HfTiZr2O8 [I-42m, #121] by PET-OMat-S (machine-learned potential) => V/N 11.2 Å3/atom
SnGe3Si2N8 [Pm], +1.5% biaxial strain in the (001) plane by PET-OMat-S (machine-learned potential) => V/N 12.8 Å3/atom
zinc-blende AlP [F-43m], at 3 GPa by GFN1-xTB (tight binding) => V/N 20.7 Å3/atom
KYIn2Sb2 [Pmm2, #25], at 3 gigapascals by LDA => V/N 25.5 Å3/atom
InTaO4 [P-4m2, #115] by PBEsol => V/N 11.2 Å3/atom; vs observed: InTaO4 (P2/c): volume 11.98 Å³/atom (diffraction)
SnGe2Si3N8 [Pm, #6] by PBE => V/N 12.2 Å3/atom
YRu2Si2 [I4/mmm] by PBEsol => V/N 16.3 Å3/atom
Si4GeC3 [P-43m, #215] by SevenNet-l3i5 (machine-learned potential) => V/N 12.9 Å3/atom